Task: estimate the HSE06+D3(BJ) result for the molybdenum zirconium vanadium selenide Mo2ZrVSe8 (space group Pmm2, no. 25).
Answer: density of states within about 0.4 eV of the Fermi level 0.219 states/eV per atom, spin polarisation near the Fermi level -9.05 % and largest spin moment on one atom 1.233 μB

Q: What does LDA+U give for iron(II) oxide (FeO) (space group P63/mmc, no. 194) (spins parallel)?
A: The density of states within about 0.4 eV of the Fermi level is 0.523 states/eV per atom, the spin polarisation near the Fermi level is -96.71 % and the largest spin moment on one atom is 3.789 μB.
When FeO (Fm-3m) is measured, the ordered moment is 4.03 μB (for Fe, for the composition Fe₀.₉₉O, at 8 K, by neutron diffraction, on a powder).

Q: What does r²SCAN give for BaCa2Zn11 intermetallic (space group Immm, no. 71)?
A: The density of states within about 0.4 eV of the Fermi level is 0.328 states/eV per atom.

Task: estimate the r²SCAN result for Sn5Ge10Pb (space group P3m1, no. 156) (+2% biaxial strain in the (0001) plane).
Answer: density of states within about 0.4 eV of the Fermi level 0.100 states/eV per atom and mean in-plane stress, positive in tension 2.213 GPa

Q: What does HSE give for Pb4Ge7C5 (space group Pm, no. 6) (at 10 GPa)?
A: The density of states within about 0.4 eV of the Fermi level is 0.184 states/eV per atom.

Task: estimate the GGA-PBEsol result for Fe6Cu3PdRu2 intermetallic (space group P4/mmm, no. 123).
Answer: density of states within about 0.4 eV of the Fermi level 0.970 states/eV per atom, spin polarisation near the Fermi level -27.10 % and largest spin moment on one atom 2.752 μB

Q: What does GGA-PBEsol give for SnHg3S4 (space group Amm2)?
A: The density of states within about 0.4 eV of the Fermi level is 0.207 states/eV per atom and the energy relative to the I-42m order is 11.23 meV/atom.

Q: What does GAM give for ordered Hf0.5Ti0.5Ir2Zn (space group I-4m2, no. 119)?
A: The density of states within about 0.4 eV of the Fermi level is 0.357 states/eV per atom.

Q: What does GGA-PBEsol give for La6HfNbBi10 (space group P-31m)?
A: The density of states within about 0.4 eV of the Fermi level is 0.499 states/eV per atom.

Task: estimate the vdW-DF-cx result for Pb5Se5Te (space group C2/m, no. 12).
Answer: density of states within about 0.4 eV of the Fermi level 0.625 states/eV per atom

Task: estimate the rVV10 result for CrPd8 intermetallic (space group I4/mmm, no. 139) (spins ferromagnetic).
Answer: density of states within about 0.4 eV of the Fermi level 1.345 states/eV per atom, spin polarisation near the Fermi level 31.73 % and largest spin moment on one atom 2.502 μB

Q: What does HSE give for AgSbH6 (space group P4/mmm, no. 123) (P4/mmm order with 67% unlike pairs)?
A: The density of states within about 0.4 eV of the Fermi level is 0.115 states/eV per atom.

Q: What does GGA-PBEsol give for HfPdFeGa (space group I-4m2) (+2.4% shear strain between [001] and [110])?
A: The density of states within about 0.4 eV of the Fermi level is 0.587 states/eV per atom, the largest spin moment on one atom is 1.369 μB, the energy relative to the unstrained cell is 2.016 meV/atom and the shear stress is 1.820 GPa.

Q: What does DFT-LDA give for ordered HfS1.2Te0.8 (space group P3m1, no. 156)?
A: The density of states within about 0.4 eV of the Fermi level is 0.273 states/eV per atom.

Task: estimate the HSEsol result for NiZn13 (space group C2/m).
Answer: density of states within about 0.4 eV of the Fermi level 0.187 states/eV per atom

Q: What does HSE give for Ba2Nb5O9 (space group P4/mmm) (+1% biaxial strain in the (001) plane)?
A: The density of states within about 0.4 eV of the Fermi level is 0.116 states/eV per atom, the energy relative to the unstrained cell is 3.590 meV/atom and the mean in-plane stress, positive in tension is 4.318 GPa.

Q: What does r²SCAN give for the tungsten molybdenum oxide WMo2O8 (space group C2/m, no. 12)?
A: The density of states within about 0.4 eV of the Fermi level is 0.268 states/eV per atom.

Q: What does TM give for Ti2NbSn intermetallic (space group P42/mmc, no. 131)?
A: The density of states within about 0.4 eV of the Fermi level is 1.374 states/eV per atom, the spin polarisation near the Fermi level is 0.14 % and the largest spin moment on one atom is 0.237 μB.

Task: estimate the AM05 result for the lanthanum yttrium silver oxide LaY3Ag4O4 (space group I4mm, no. 107).
Answer: density of states within about 0.4 eV of the Fermi level 0.240 states/eV per atom

Q: What does DFT-LDA give for Y9Al3SO2 (space group P-3m1, no. 164)?
A: The density of states within about 0.4 eV of the Fermi level is 0.613 states/eV per atom.

Q: What does r2SCAN+rVV10 give for Ta8SeS3 (space group I4mm)?
A: The density of states within about 0.4 eV of the Fermi level is 0.491 states/eV per atom.

Q: What does GAM give for FeRh2Al (space group P4/mmm) (spins parallel)?
A: The density of states within about 0.4 eV of the Fermi level is 0.689 states/eV per atom, the spin polarisation near the Fermi level is -64.93 % and the largest spin moment on one atom is 3.339 μB.

Task: estimate the r²SCAN result for the gold copper aluminum telluride Au2CuAlTe4 (space group Aem2, no. 39).
Answer: density of states within about 0.4 eV of the Fermi level 0.520 states/eV per atom and energy relative to the I-42m order 5.535 meV/atom

Q: What does BEEF-vdW give for NbMo3Se5Te3 (space group P3m1, no. 156)?
A: The density of states within about 0.4 eV of the Fermi level is 0.276 states/eV per atom, the spin polarisation near the Fermi level is -3.99 % and the largest spin moment on one atom is 0.355 μB.